Computed values

[DFT (PBEsol)] Sn2Te3 (R-3m, rhombohedral): ΔEf = -0.20 eV/atom
[DFT (PBEsol)] PbCu16Be7Ge8Te32 (P-4, tetragonal): calculated bandgap = 0.00 eV
[r2SCAN meta-GGA] HgZn3Si4As8 (P2221, orthorhombic): hydrogenic donor binding energy = 5.7 meV, effective donor Bohr radius aD = 88.4 Å, static permittivity εs in the screened Coulomb potential of a point charge = 14.2
[DFT (PBEsol)] LiRuAl2 (P4/mmm, tetragonal): bulk modulus K = 104 GPa
[r2SCAN meta-GGA] BaBeO2 (010) (Cmce, orthorhombic): γ_surf = 0.49 J/m2
[r2SCAN+rVV10] CsGe3P3 (C2/m): volumetric mass density = 4.10 g/cc, energy relative to competing phases = 22 meV per atom, cohesive energy Ec = 3.62 eV/atom
[HSE06 hybrid DFT] Hg2CdSe2S (Cmc21): calculated Eg (direct) = 0.62 eV
[HSE06 hybrid DFT] CaMgPCl (P63mc, hexagonal): calculated Eg (direct) = 3.28 eV, volumetric mass density = 2.21 g/cc, energy relative to competing phases = 63 meV per atom
[HSE06 hybrid DFT] BaHgO2 (P63/mcm): calculated bandgap = 3.79 eV
[DFT (PBEsol)] KHf2N3 (I4/mmm, tetragonal): volumetric mass density = 8.03 g/cc, energy relative to competing phases = 31 meV per atom
[r2SCAN meta-GGA] Ba4Y3H17 (R-3, rhombohedral): G = 30 GPa, E = 74 GPa
[HSE06 hybrid DFT] Li2MgSiTe3Se (Cm, monoclinic): calculated Eg (direct) = 2.21 eV, calculated band-gap energy (incl. SOC) = 2.13 eV
[r2SCAN meta-GGA] ZrSn3O8 (P21212, orthorhombic): bulk modulus K = 194 GPa
[r2SCAN meta-GGA] HfCoRu2Al2 (P-3m1, trigonal): bulk modulus K = 205 GPa
[r2SCAN meta-GGA] Pd2Cu (011) (Immm, orthorhombic): γ_surf = 1.74 J/m2
[DD-r2SCANH with spin-orbit coupling] GaTe (R3m, rhombohedral): calculated bandgap = 1.35 eV; vs experimental value: GaTe (C2/m): band gap = 1.65 eV (micro-photoluminescence)